Calculated properties

## monoclinic Cd3Zn2Se3Te2 (space group Cm)
PBEsol results
cell volume per atom: 28.0 Å³/atom

## rhombohedral Zr5Se7O (space group R3m)
MACE-MPA-0 (machine-learned potential) results
cell volume per atom: 23.6 Å³/atom

## hexagonal MnCuGa (space group P6_3/mmc)
r2SCAN results
cell volume per atom: 13.6 Å³/atom

## monoclinic InAlGa2As2P2 (space group Pm)
WC results
cell volume per atom: 22.9 Å³/atom

## hexagonal SrMg6Zn4 (space group P-6m2)
r2SCAN results
cell volume per atom: 21.1 Å³/atom

## orthorhombic Cd3ZnSTeSe2 (space group Amm2)
BEEF-vdW results
cell volume per atom: 29.5 Å³/atom

## monoclinic BaHfAsPO8 (space group Cm)
PBEsol results
cell volume per atom: 15.2 Å³/atom

## rhombohedral Sc4Co2Cu (space group R-3m)
r2SCAN results
cell volume per atom: 17.2 Å³/atom

## monoclinic Li2PbGeS3Se (space group Cm)
SevenNet-0 (machine-learned potential) results
cell volume per atom: 22.5 Å³/atom

## monoclinic PdAgO2 (space group P2/m)
PBEsol results
cell volume per atom: 13.0 Å³/atom

## CoPdPt2Se6 (space group R-3)
OFR2 results
cell volume per atom: 19.8 Å³/atom

## tetragonal Ag3SbO4 (space group P4_122)
PBEsol results
cell volume per atom: 13.8 Å³/atom

## Sr2Ca3IrPd (space group P-1)
PET-MAD-S 1.6 (machine-learned potential) results
cell volume per atom: 30.8 Å³/atom

## monoclinic Mg2Cd4Se3S2Te (space group Cm)
PET-OMAD-S (machine-learned potential) results
cell volume per atom: 27.3 Å³/atom

## tetragonal Hf4FeSi (space group P4/mcc)
r2SCAN results
cell volume per atom: 18.5 Å³/atom

## HgGaTeI (space group P3m1)
rVV10 results
cell volume per atom: 34.4 Å³/atom

## D019 Fe3Ge (space group P6_3/mmc)
MACE-MPA-0 (machine-learned potential) results
cell volume per atom: 12.1 Å³/atom
observed: volume = 12.21 Å³/atom (diffraction)

## rhombohedral Mn (space group R-3m)
MEAM (force field) results
cell volume per atom: 12.5 Å³/atom
observed: Mn (I-43m): volume = 12.21 Å³/atom (298 K, diffraction)

## rhombohedral BaSrTi2O6 (space group R3m)
HSE06 results
cell volume per atom: 12.4 Å³/atom

## orthorhombic LaS2 (space group Immm)
PBEsol results
cell volume per atom: 25.4 Å³/atom
observed: LaS2 (Pnma): volume = 22.93 Å³/atom (diffraction)

## monoclinic Ba2Sr2HfSnS8 (space group Pm)
r2SCAN results
cell volume per atom: 29.0 Å³/atom

## tetragonal NiBiO4 (space group I4_1md)
PET-OMat-S (machine-learned potential) results
cell volume per atom: 12.5 Å³/atom

## monoclinic MnRuBi4 (space group P2/m)
r2SCAN results
cell volume per atom: 26.0 Å³/atom

## trigonal LaYCu2Si2 (space group P-3m1)
PBEsol results
cell volume per atom: 19.3 Å³/atom